Calculated properties

| formula | symmetry | case | theory | result | experiment |
|---|---|---|---|---|---|
| SnSiO4 | Pmn2_1 | 33% unlike-species pairs, Pm ordering | SevenNet-l3i5 (machine-learned potential) | energy relative to the Pmn21 ordering 0.000 meV/atom | - |
| Fe3PtPdNi | Pmm2 | - | revPBE | electronic DOS in a window of about ±0.2 eV centered on the Fermi energy 0.586 states/eV per atom; electron spin polarization in an energy window around EF -47.08 %; largest local spin magnetic moment μ_spin 2.975 μ_B | - |
| Ir3RhAl4 | Im-3m | - | DFT-PBE | D_calc 11.96 g/cm3; avg. NN distance rNN 2.609 Å; a-axis lattice constant 6.025 Å; ⟨d⟩ from the Ir site to its 8 NNs 2.609 Å | - |
| wurtzite ZnTe | - | - | PBE+SOC | computed minimum direct band gap 1.034 eV | ZnTe (P63mc): band gap = 2.3 eV (nanostructure, micro-photoluminescence of single nanowires at room temperature) |
| Pb3SeTe2 | C2/m | - | SCAN | volume 32.5 Å³/atom | - |
| Ti3Fe6Sn2C | P-3m1 | - | PET-OMat-S (machine-learned potential) | enthalpy of formation 0.03 eV per atom | - |
| AlVS4 | P-6m2 | in the CrVS4 lattice | DFT (LDA) | magnetic moment 0.02 Bohr magnetons per atom | - |
| RbCo2F5 | Imma | - | DFT-r2SCAN | magnetic moment 0.00 Bohr magnetons per atom | - |
| CrNbS4 | Cmmm | - | DFT-r2SCAN | electronic DOS in a window of about ±0.2 eV centered on the Fermi energy 0.342 states/eV per atom; electron spin polarization in an energy window around EF 58.05 %; largest local spin magnetic moment μ_spin 2.655 μ_B | - |
| CuAu-ordered Ga2PAs | - | - | PBEsol0 | computed minimum direct band gap 2.127 eV | GaP0.5As0.5 (alloy, F-43m): smallest direct gap = 2.04 eV (polycrystal, 1e+17 carriers per cm³, 300 K, electroreflectance) |
| AgAl3 | R-3m | - | MACE-MPA-0 (machine-learned potential) | volume 16.7 Å³/atom | - |
| NbMnCoAl | F-43m | -1.5% (001) biaxial strain, out-of-plane dimension fixed | MACE-MPA-0 (machine-learned potential) | lowest zone-center optical phonon frequency (negative if imaginary) 226.4 cm⁻¹ | - |